Computed values

Mo7Rh6 in R-3m by MACE-MPA-0 (machine-learned potential) (remark: without LO-TO splitting) -> highest phonon wavenumber at q = 0 (without LO–TO splitting) 250 cm-1
CsMg2Pb2As3 in Pmmm by WC -> N(E) within ~0.2 eV of EF 0.140 states/eV per atom
ReTa2S3Se3 in No. 8 by PBEsol (remark: doubtful: it includes the strain energy of another functional's geometry) -> enthalpy of formation -0.89 eV per atom
Tl3Pd4 in No. 148 by PET-OMAD-S (machine-learned potential) -> bulk modulus B0 116 GPa
ZnRh2Nb in No. 139, +1.8% shear strain between [001] and [110] by r²SCAN -> reflectivity R(λ = 589 nm) 54.49 %, refractive index at 589 nm 4.704, extinction coefficient at 589 nm 2.969, refractive index at 193 nm 1.144, extinction coefficient at 193 nm 2.455
C12H6N2O2S2 in No. 14 by rVV10 (remark: doubtful) -> hole conductivity effective mass (directional harmonic mean) 7.681 m0
Ba2AgCd4Al3 in P-4m2 by r²SCAN -> V/N 26.1 Å3/atom
Zn2Be2STe3 in No. 160 by HSE06 -> V/N 23.3 Å3/atom
Al4Pd5Y in No. 123 by r²SCAN -> bulk modulus B0 148 GPa
Ga2Al4IrCe in No. 123, at 3 GPa by PBEsol -> V/N 17.6 Å3/atom
Nb3KRb2O9 in No. 156 by r²SCAN -> absorption edge at α = 10 μm⁻¹ 3.828 eV, reflectivity R(λ = 589 nm) 16.31 %, refractive index at 589 nm 2.355, extinction coefficient at 589 nm 0.000, refractive index at 193 nm 1.011, extinction coefficient at 193 nm 0.705
LaBi2O4Cl in P4/mmm by PBEsol+D3(BJ)-ATM (remark: doubtful) -> hole conductivity effective mass (directional harmonic mean) 0.952 m0
Sn2ZrSe5Te in P3m1 by rev-vdW-DF2 -> V/N 26.9 Å3/atom
Al2Cu3AgIr2 in No. 160, on the lattice of Ni2AgCu3Al2 by r²SCAN -> N(E) within ~0.2 eV of EF 0.380 states/eV per atom
VTaGe in No. 74, -2.4% uniaxial strain along [100] by PBEsol -> V/N 14.6 Å3/atom
Pt3Fe in No. 139, +0.75% biaxial strain in the (001) plane by r2SCAN+rVV10 -> V/N 14.6 Å3/atom [expt.: unstrained Pt3Fe (Pm-3m): volume 14.42 Å³/atom (diffraction)]
TiZr3Sr4O12 in No. 123, at 2 GPa by AM05 -> hole conductivity effective mass (directional harmonic mean) 1.425 m0
Ga4Tl4Se7Te in No. 156 by HSE06+D3(BJ) -> theoretical band gap 0.29 eV
Sb3Ga3N5As in No. 156, -0.5% biaxial strain in the (0001) plane by r2SCAN+D3(BJ) -> V/N 17.3 Å3/atom
GaRu3Ge2 in No. 187 by r²SCAN -> N(E) within ~0.4 eV of EF 1.142 states/eV per atom, energy measured from that of the P6/mmm ordering with an unlike-pair fraction of 60% 88.23 meV per atom
AgPdSr2 in No. 123 by HSE06 -> N(E) within ~0.2 eV of EF 0.360 states/eV per atom, average vF 7.905 10⁵ m/s
OsS2Br12 in No. 12 by rVV10 -> V/N 31.4 Å3/atom
NiMnSrAs2 in No. 119 by MACE-MPA-0 (machine-learned potential) (remark: doubtful: it relaxed to a cell whose proportions differ from the given one's by over 8%) -> enthalpy of formation -0.63 eV per atom
SnHgS in No. 156 by MS2 -> V/N 25.0 Å3/atom